First-principles data

PBEsol gives K2Co3Ga13 (Pmma) a shear modulus of 36 GPa and a Young's modulus of 88 GPa.
r²SCAN gives SiC (P-3m1) a shear modulus of 185 GPa and a Young's modulus of 431 GPa. Measurements on SiC (hexagonal (α)) find a shear modulus of 192 GPa (ceramic, 293 K, high purity, hot-pressed powder). Measurements on SiC (phase not stated) find a Young's modulus of 440 GPa (ceramic, highly dense).
r²SCAN predicts that Os2AlSi (Fm-3m) has a density of 13.99 g/cm³, an energy above competing phases of 21 meV/atom, a cohesive energy of 6.56 eV/atom and a states at Fermi level of 0.44 per eV per atom.
r²SCAN gives MgAl2SbAsSe4 (#156) a density of 4.11 g/cm³, an energy above competing phases of 26 meV/atom and a cohesive energy of 3.60 eV/atom.
optB86b-vdW predicts that InS2 (#12) has a calculated band gap of 0.00 eV.
HSE06 gives Bi12AuTa3O28 (P1) a volume of 15.5 Å³ per atom.
r²SCAN gives the (001) surface plane of Ta2Ru3Hg2 (#139) a work function of 3.74 eV.
r²SCAN gives K8Ba8IrNb7S32 (#6) a density of 3.34 g/cm³, an energy above competing phases of 32 meV/atom and a cohesive energy of 4.64 eV/atom.
r²SCAN gives Rb3Y6Ni4Bi5Se2 (#160) a formation energy of -0.94 eV per atom.
r2SCAN+U+rVV10 predicts that MnMoTeO6 (#18) has a density of 5.19 g/cm³ and an energy above competing phases of 22 meV/atom.
r²SCAN predicts that the (20-1) surface plane of Mo3GaSi5 (#5) has a work function of 4.52 eV.
r²SCAN predicts that B7AsP6 (#146) has a bulk modulus of 165 GPa.
the study of doping limits (r2SCAN+rVV10, against HSE06's band edges) gives ordered Mg0.25Zn0.75O (#160) a p-type doping limit above the valence-band top of -0.05 eV and a n-type doping limit below the conduction-band bottom of -1.67 eV.
r²SCAN predicts that the (33-1) surface plane of CsBaSiTe3 (#12) has a surface energy of 0.28 J/m².
HSE06 predicts that CaAl2C2 (P-3m1) has a calculated band gap of 1.59 eV.
r2SCAN+U predicts that molybdenum trioxide (MoO3) (#217) has a density of 4.23 g/cm³ and an energy above competing phases of 9 meV/atom. In experiments on MoO3 (molybdite, Pnma), the density is 4.72 g/cm³.
r²SCAN gives CsCa3SiAs (#129) a shear modulus of 11 GPa and a Young's modulus of 29 GPa.
r²SCAN predicts that BeGeSi29N40 (#1) has a formation energy of -1.22 eV per atom.
r²SCAN gives CaGe2O5 (#64) a magnetic moment of 0.00 μB per atom.
r²SCAN gives the (211) surface plane of WMoC (#29) a surface energy of 2.87 J/m².
r2SCAN+rVV10 gives Cu2HgSnTe3Se (#8) (remark: 25% if the elements aren't told apart) a share of the equilibrium shape on its main form of face of 16 %.
r2SCAN+rVV10 gives the (40-3) surface plane of Ti5Fe2Ru8Sn2Si3 (#12) (NSP calculation) a surface energy of 2.83 J/m².
HSE06 predicts that Bi2WO6 (P212121) has a calculated band gap of 3.42 eV.
HSE06 predicts that ScNbO4 (I-4m2) has a calculated band gap of 3.48 eV. Experimentally, ScNbO4 (monoclinic wolframite-type, P2/c) has a band gap of 4.8 eV (powder, UV-vis diffuse reflectance).
r²SCAN predicts that Sr2BN2F (#62) has a volume of 16.6 Å³ per atom. Experiment gives Sr2BN2F (Pnma) a volume of 16.40 Å³/atom (diffraction).
r²SCAN gives Ag3Ti4S8 (#160) a largest atomic moment of 0.52 μB, a magnetisation of 0.00 T and a lead of parallel spins over the best other order of -5 meV per magnetic atom.
r²SCAN predicts that Ti4AuB7 (#164) has a density of 6.66 g/cm³, a cohesive energy of 6.47 eV/atom and a states at Fermi level of 0.23 per eV per atom.
r²SCAN predicts that Ta2NbCo3Si3 (Amm2) has a volume of 13.2 Å³ per atom.
r²SCAN predicts that Ca3ZnO4 (#152) has a formation energy of -2.79 eV per atom.
r²SCAN gives the (0001) surface of Y5ZrN6 (P63/mmc) a surface energy of 2.36 J/m².
r²SCAN gives CsHf6Si10Te2 (#115) a volume of 19.3 Å³ per atom.
r2SCAN+rVV10 gives PbSc2ZrS6 (#12) a formation energy of -1.78 eV per atom.